NaGaH4 (Cmcm); r²SCAN; volume: 11.2 Å³ per atom
Ca$_{3}$(SO$_{4}$)$_{2}$(TeO$_{3}$) (No. 1); r²SCAN; density: 3.35 g/cm³; cohesive energy: 4.91 eV/atom
TlGeCl$_{3}$ (No. 160); r²SCAN; energy of formation: -0.99 eV per atom
Ti$_{4}$MnBeSi$_{2}$ (No. 140); r²SCAN; density: 4.57 g/cm³; energy above competing phases: 53 meV/atom; cohesive energy: 4.94 eV/atom; states at Fermi level: 0.42 per eV per atom
PbNi(SeO$_{3}$)$_{2}$ (No. 36); r2SCAN+U; volume: 14.5 Å³ per atom [experiment: volume 14.40 Å³/atom (293 K, diffraction)]
Li$_{2}$CoFe$_{3}$O$_{8}$ (No. 2); r2SCAN+U; energy of formation: -1.59 eV per atom
CrTiOBr7 (Fmm2); PBE; net moment: 0.10 μB per atom
Tl$_{2}$Hg$_{3}$Se$_{4}$ (No. 15); HSE06+D3; energy of formation: -0.33 eV per atom
FeAlO$_{3}$ (No. 161); r2SCAN+U; largest altermagnetic splitting: 0.26 eV; mean altermagnetic splitting: 0.035 eV; lead of the best altermagnetic order over the best other: 46.3 meV per magnetic atom
CsMnF$_{5}$ (No. 71); r2SCAN+U; density: 4.09 g/cm³; energy above competing phases: 73 meV/atom
CuPd$_{2}$Te$_{2}$ (No. 63), nonmagnetic calculation; r²SCAN; energy of formation: -0.21 eV per atom
Li$_{3}$Co$_{5}$O$_{8}$ (No. 12); r2SCAN+U; largest atomic moment: 0.94 μB; magnetisation: 0.17 T; lead of parallel spins over the best other order: 4 meV per magnetic atom